InO$_3$Sc (R-3c) was studied in SevenNet-l3i5 (machine-learned potential), where its volume equals 12.8 Å³/atom.
4H-SiC (P63mc) (at 15 GPa) was studied in GFN1-xTB (tight binding), where its volume equals 10.6 Å³/atom. Experiment gives SiC (R3m) at ambient pressure a volume of 10.34 Å³/atom (diffraction).
Within MACE-MPA-0 (machine-learned potential), bcc As (under an applied pressure of 0.5 GPa) is found to have a volume of 18.9 Å³/atom. Experimentally, As (R-3m) at ambient pressure has a volume of 21.53 Å³/atom (diffraction).
Se$_2$Zr (Pca2$_1$) was studied in LDA, where its volume equals 22.3 Å³/atom.